{"compound": "Ta3CrTe7Se", "system": "freestanding sheet", "method": "DFT-r2SCAN", "total magnetic moment per atom [μB per atom]": 0.12}
{"compound": "niobium(IV) selenide", "system": "P_Se defect in a sheet, doped with 4.17% phosphorus, biaxially strained in-plane by +0.5%", "method": "DFT-PBEsol", "thickness excluding van der Waals radii [angstrom]": 3.400, "avg. dopant–NN distance (3 neighbors) [angstrom]": 2.411, "per-atom area change ΔA/A0 [%]": 0.000}
{"compound": "Al5GaN6", "space_group": "P31m", "method": "SevenNet-l3i5 (machine-learned potential)", "remark": "without LO-TO splitting", "highest-frequency Γ mode without LO–TO splitting [cm⁻¹]": 717}
{"compound": "HfSiC2", "space_group": "R3m", "system": "(11-20) surface, slab thickness = 6.6 Å", "method": "DFT-PBEsol", "conduction band minimum below the vacuum level [eV]": 3.05}
{"compound": "Ti2HfCN2", "space_group": "P3m1", "method": "MACE-MPA-0 (machine-learned potential)", "bulk modulus K [GPa]": 275}
{"compound": "AgCu2Sn", "space_group": "Cmcm", "system": "(001) surface, 6.6 Å film", "method": "DFT-r2SCAN", "surface energy per unit area [J/m^2]": 0.92}
{"compound": "In6N5P", "space_group": "P3m1", "system": "Zn_In defect (site 2 of 6), sublattice concentration 1/24", "method": "DFT-r2SCAN", "remark": "doubtful", "energy of substitution [eV]": 0.74}
{"compound": "pyrite-type palladium disulfide", "space_group": "Pa-3", "method": "PET-OMAD-S (machine-learned potential)", "volume per atom [A^3/atom]": 16.8, "observed": "PdS2 (Pbca): volume = 18.99 Å³/atom (diffraction)"}